Simulation summary

| compound | space group | case | functional | remark | result | observed |
|---|---|---|---|---|---|---|
| magnesium aluminate | No. 63 | P replacing O (next to 2 Al and 2 Mg), 1 in 40 | PBE0 | - | computed maximum bandgap in the neighbourhood of the Fermi energy 3.187 eV; computed HOMO-LUMO gap 3.187 eV; total magnetic moment per cell 1 μB; largest single-site spin moment (m_max) 0.409 μB | - |
| LiNbO3-type zinc metatitanate | - | Bi replacing Ti, 1 in 8 | DSH | - | computed maximum bandgap in the neighbourhood of the Fermi energy 1.745 eV; computed HOMO-LUMO gap 1.454 eV; total magnetic moment per cell 1 μB; largest single-site spin moment (m_max) 0.161 μB | undoped ZnTiO3 (R-3): band gap 3.1 eV |
| ZrRuI6 | No. 157 | Sc replacing Zr, 1 in 6 | SCAN+rVV10 | - | computed maximum bandgap in the neighbourhood of the Fermi energy 1.444 eV; computed HOMO-LUMO gap 0.000 eV | - |
| Pb5Sn2Se7 | No. 2 | - | HSE06 | - | computed maximum bandgap in the neighbourhood of the Fermi energy 0.245 eV; computed HOMO-LUMO gap 0.245 eV | - |
| TiPdGe | No. 216 | neutral Pd vacancy, 48-atom cell | WC | - | computed maximum bandgap in the neighbourhood of the Fermi energy 0.305 eV; computed HOMO-LUMO gap 0.305 eV | - |
| CuCdAlTe3 | Cm | Hg substituting for Cu, 1 in 6 | HSE06 | - | computed maximum bandgap in the neighbourhood of the Fermi energy 1.331 eV; computed HOMO-LUMO gap 0.000 eV | - |
| alpha-strontium metatantalate | - | Ca replacing Sr, 1 in 4 | HISS | - | computed maximum bandgap in the neighbourhood of the Fermi energy 5.693 eV; computed HOMO-LUMO gap 5.693 eV | undoped SrTa2O6 (Pnma): band gap 4.4 eV (powder, diffuse-reflection absorption spectroscopy) |
| Cs2TeOF4 | Cmcm | - | rev-vdW-DF2 | - | computed maximum bandgap in the neighbourhood of the Fermi energy 5.051 eV; computed HOMO-LUMO gap 5.051 eV | - |
| CdSnO2 | No. 11 | Tl replacing Sn (site 1 of 2), 1 in 8 | r2SCAN+D3(BJ) | - | computed maximum bandgap in the neighbourhood of the Fermi energy 1.008 eV; computed HOMO-LUMO gap 0.000 eV | - |
| AgIn2PSe2 | I-4m2 | - | MS1 | - | computed maximum bandgap in the neighbourhood of the Fermi energy 0.270 eV; computed HOMO-LUMO gap 0.270 eV | - |
| MgLuAlO4 | No. 160 | neutral O vacancy (next to 1 Al), 28-atom cell | PBEsol+D3(BJ) | doubtful | computed maximum bandgap in the neighbourhood of the Fermi energy 1.841 eV | - |
| K2Li2SeTe | No. 99 | P replacing Te, 1 in 4 | LDA | - | computed maximum bandgap in the neighbourhood of the Fermi energy 1.785 eV; computed HOMO-LUMO gap 0.000 eV | - |
| Ga3PAsSb | Cm | - | HSE06 | - | computed maximum bandgap in the neighbourhood of the Fermi energy 0.435 eV; computed HOMO-LUMO gap 0.435 eV | - |
| Mg2HgZnTe4 | No. 6 | - | r2SCAN-L | - | computed maximum bandgap in the neighbourhood of the Fermi energy 0.944 eV; computed HOMO-LUMO gap 0.944 eV | - |
| LiYW2O8 | P2/c | Pb substituting for Li, 1 in 4 | DSH | - | computed maximum bandgap in the neighbourhood of the Fermi energy 3.394 eV; computed HOMO-LUMO gap 0.197 eV; total magnetic moment per cell 1 μB; largest single-site spin moment (m_max) 0.219 μB | - |
| MnIn2GeO6 | R3 | Ga substituting for Mn, 1 in 4 | LDA | doubtful: the moment doesn't fit the electron count, so bands are partly filled on this k-mesh | computed maximum bandgap in the neighbourhood of the Fermi energy 0.646 eV; computed HOMO-LUMO gap 0.000 eV | - |
| KNaTeBr6 | P312 | - | SCAN | - | computed maximum bandgap in the neighbourhood of the Fermi energy 2.790 eV; computed HOMO-LUMO gap 2.790 eV | - |
| InSiTe3 | No. 162 | - | LDA | - | computed maximum bandgap in the neighbourhood of the Fermi energy 0.293 eV; computed HOMO-LUMO gap 0.293 eV | - |
| NiCdF6 | No. 148 | neutral antisite Cd on the Ni sublattice, 32-atom cell | DD-r2SCANH | doubtful | computed maximum bandgap in the neighbourhood of the Fermi energy 2.523 eV | - |
| Y2MnNiO6 | C2/m | neutral Mn-on-Y antisite, 40-atom cell | HISS | - | computed maximum bandgap in the neighbourhood of the Fermi energy 3.198 eV; computed HOMO-LUMO gap 3.198 eV; total magnetic moment per cell 24 μB; largest single-site spin moment (m_max) 3.549 μB | Y2MnNiO6 (P21/c): optical gap 1.68 eV (assuming direct allowed transitions, at an unstated temperature, from a Tauc plot of absorption, on a polycrystal with some impurity phases) |
| Hg2Zn3S5 | No. 8 | Au replacing Zn (site 3 of 3), 1 in 9 | rev-vdW-DF2 | - | computed maximum bandgap in the neighbourhood of the Fermi energy 0.454 eV; computed HOMO-LUMO gap 0.000 eV | - |
| silver thiophosphate | No. 31 | Sb replacing S (site 2 of 3), 1 in 16 | r2SCAN | - | computed maximum bandgap in the neighbourhood of the Fermi energy 0.812 eV; computed HOMO-LUMO gap 0.000 eV | undoped Ag3PS4 (Pmn21): band gap 2.43 eV (powder, diffuse reflectance) |
| lithium cuprate | No. 12 | S replacing O, 1 in 12 | r2SCAN0 | doubtful | computed maximum bandgap in the neighbourhood of the Fermi energy 3.678 eV | - |
| yttrium oxyorthogermanate | No. 15 | - | GW (G0W0 from r2SCAN) | - | computed maximum bandgap in the neighbourhood of the Fermi energy 6.080 eV; computed HOMO-LUMO gap 6.080 eV | - |
| CsAuZnSe2 | No. 12 | - | LDA | - | computed maximum bandgap in the neighbourhood of the Fermi energy 1.546 eV; computed HOMO-LUMO gap 1.546 eV | - |
| Cd3ZnSeTe3 | No. 25 | S replacing Te (next to 3 Cd and 1 Zn), 1 in 12 | r2SCAN | - | computed maximum bandgap in the neighbourhood of the Fermi energy 1.098 eV; computed HOMO-LUMO gap 1.098 eV | - |
| SnSi3C2Ge2 | No. 5 | neutral Si vacancy (site 2 of 2), 32-atom cell | mBEEF | - | computed maximum bandgap in the neighbourhood of the Fermi energy 0.227 eV; computed HOMO-LUMO gap 0.000 eV | - |
| Cd6S2SeTe3 | No. 156 | - | DD-RSH-CAM | - | computed maximum bandgap in the neighbourhood of the Fermi energy 1.246 eV; computed HOMO-LUMO gap 1.246 eV | - |
| Ag6TaNbS8 | P-4m2 | neutral Cu interstitial, 32-atom cell | HSE06 | - | computed maximum bandgap in the neighbourhood of the Fermi energy 2.187 eV; computed HOMO-LUMO gap 0.000 eV | - |
| Sn2Ge2STe3 | R3m | - | DD-PBE0 | - | computed maximum bandgap in the neighbourhood of the Fermi energy 0.546 eV; computed HOMO-LUMO gap 0.546 eV | - |
| InGa7P7As | No. 8 | - | HSE06 | - | computed maximum bandgap in the neighbourhood of the Fermi energy 2.145 eV; computed HOMO-LUMO gap 2.145 eV | - |
| Cd3HgZn3S7 | No. 160 | neutral S vacancy (site 3 of 7), 42-atom cell | HSE06 | - | computed maximum bandgap in the neighbourhood of the Fermi energy 1.555 eV; computed HOMO-LUMO gap 1.555 eV | - |